With BEEF-vdW, we obtain for rhombohedral Sn₂AsS (R-3m) a volume of 25 Å³ per atom.

Calculations on trigonal CaScCu₂Pb₂ (P-3m1) with HSE06 hybrid DFT yield a volume of 22 Å³ per atom.

Calculations on monoclinic CdHg₂ZnTe₄ (Pm) with GGA-PBEsol yield a volume of 33 Å³ per atom.

Calculations on tetragonal HfTaN (P4/nmm) with HSE06 hybrid DFT yield a volume of 14 Å³ per atom.

With PBEsol+U+SOC, we obtain for cubic Zn₂PbO₄ (Fd-3m) a volume of 12 Å³ per atom.

In experiments on PdTe (P63/mmc), the volume is 21.17 Å³/atom (diffraction). Calculations on kotulskite (PdTe) with rMS-RPBEl yield a volume of 21 Å³ per atom.

With BEEF-vdW, we obtain for orthorhombic HRhS₂ (Pmn2₁) ((010) biaxial strain, ε = +2%) a volume of 18 Å³ per atom.

With r2SCAN+SOC, we obtain for SrSc2O4 (Ama2) (+1% biaxial strain in the (010) plane) a volume of 17 Å³ per atom.